{"formula": "AlGa₅P₆", "sg": "P3m1", "case": "+1% uniaxial strain along [1-100], other dimensions held", "xc": "GLLB-SC", "calculated band gap [eV]": 2.14}
{"formula": "Cu2ZnSnSe4", "sg": "I-42m", "xc": "GGA-PBE", "unit-cell edge length a [Å]": 5.765, "unit cell dimension c [Å]": 11.53, "density [g/cm³]": 5.437, "mean nearest-neighbour distance [Å]": 2.465, "shortest Zn–neighbor distance in the first coordination shell [Å]": 2.506, "maximum first-shell Zn–neighbour separation r_max [Å]": 2.506, "measured": "a = 5.681, c = 11.34 Å (stannite, 300 K), density 5.67 g/cm³ (stannite, 298 K)"}
{"formula": "ordered Hf₀.₅Zr₀.₅O₂", "sg": "Pc", "case": "-0.5% biaxial strain in the (001) plane", "xc": "GGA-PBEsol", "mean atomic volume [A^3/atom]": 11.0}
{"formula": "ZrTiO4", "sg": "Pmmm", "case": "+1% uniaxial strain along [001]", "xc": "r2SCAN meta-GGA", "remark": "doubtful", "average electron effective mass [m_0]": 1.14}
{"formula": "CsBa2PI2", "sg": "P-6m2", "xc": "DFT-LDA", "remark": "doubtful", "harmonic average of the effective mass of holes over crystal directions [m_0]": 1.903}
{"formula": "MoZrN₂", "sg": "P6̄m2", "case": "+0.5% biaxial strain in the (0001) plane", "xc": "GGA-PBEsol", "strain along the (0001) plane normal [%]": -0.235}
{"formula": "NbLi", "sg": "Pm-3m", "xc": "DFT-LDA", "calculated band gap [eV]": 0.00}
{"formula": "berndtite (stannic sulfide)", "sg": "P3̄m1", "xc": "DFT-LDA", "E_f [eV/atom]": -0.50, "measured": "formation enthalpy -40 kcal/mol (berndtite)"}
{"formula": "VMo₂WTe₈", "sg": "Pm", "xc": "optB88-vdW", "remark": "doubtful: it includes the strain energy of another functional's geometry", "E_f [eV/atom]": -0.21}
{"formula": "CaSnO2", "case": "sheet, +0.8% biaxial strain in its plane", "xc": "GGA-PBE", "mean nearest-neighbour distance [Å]": 2.158, "thickness excluding van der Waals radii [Å]": 2.034, "shortest Sn–neighbor distance in the first coordination shell [Å]": 2.116, "maximum first-shell Sn–neighbour separation r_max [Å]": 2.350}
{"formula": "GaIn₂Lu", "sg": "P4/mmm", "xc": "SevenNet-0 (machine-learned potential)", "remark": "without LO-TO splitting", "ω_max(Γ) [cm^-1]": 105}
{"formula": "chalcopyrite magnesium silicon nitride", "case": "+1% uniaxial strain along [001], other dimensions held", "xc": "GGA-PBEsol", "average electron effective mass [m_0]": 0.42}
{"formula": "NbTiGe₂", "sg": "Cmmm", "case": "+1.2% shear strain between [010] and [001]", "xc": "LAK", "average DOS within approximately ±0.2 eV of the Fermi level [states/eV per atom]": 0.422}
{"formula": "B1 rubidium hydride", "case": "+0.75% biaxial strain in the (001) plane", "xc": "HSE06@PBE", "calculated band gap [eV]": 3.83, "measured": "unstrained RbH (Fm-3m): band gap 4.91 eV (powder, optical transmission)"}
{"formula": "IrMoSiGe", "sg": "Pmm2", "case": "at 9 GPa", "xc": "DFT-LDA", "average DOS within approximately ±0.4 eV of the Fermi level [states/eV per atom]": 0.519}
{"formula": "ordered GaSe₀.₅S₀.₅", "case": "sheet, -1% uniaxial strain along a shortest lattice vector", "xc": "GGA-PBE", "average electron effective mass [m_0]": 0.19}